| compound | space group | system | theory | remark | result | observed |
|---|---|---|---|---|---|---|
| PdPt3GeSi3 | R3m | - | r2SCAN-L | - | ΔHf -0.35 eV/atom | - |
| GeSiO4 | Fdd2 | +3% uniaxial strain along [001], other dimensions held | MS0 | - | calculated bandgap 4.79 eV | - |
| Nb₃TiCN₃ | No. 156 | under biaxial strain of -0.8% in the (0001) plane | PET-OMAD-S (machine-learned potential) | - | atomic volume 10.4 Å³/atom | - |
| sodium indate (NaInO₂) | No. 166 | -0.8% [11̄00] uniaxial strain | r2SCAN | - | calculated minimum direct band gap 2.770 eV | unstrained NaInO2 (rhombohedral delafossite, R-3m): band gap 3.9 eV (powder, diffuse reflectance spectroscopy) |
| Ni₂TaMg | No. 123 | - | RPA@r2SCAN | - | ΔHf -0.16 eV/atom | - |
| AuMgBaSi₂ | No. 119 | - | r2SCAN+rVV10 | - | N(E) within ~0.2 eV of EF 0.275 states/eV per atom | - |
| tungstic oxide (WO₃) | No. 113 | -2.4% [001] uniaxial strain | PBEsol | - | atomic volume 13.9 Å³/atom | unstrained WO3 (P21/c): volume 13.22 Å³/atom (diffraction) |
| MnCa₂SbO₆ | No. 12 | sheared by +2.4% between the [001] and [010] axes | PBEsol | not the ground state; doubtful: the gap is so narrow that the bands may be inverted | effective mass of electrons 0.80 m0 | - |